{"compound": "Eu2ZnGe2OS6", "space_group": "P-421m", "method": "DFT (PBE)", "volume per atom [Å³ per atom]": 22.9}
{"compound": "Heusler Rh2MnSn", "space_group": "Fm-3m", "experiment": "volume = 15.20 Å³/atom (diffraction)", "method": "HSEsol", "volume per atom [Å³ per atom]": 14.9}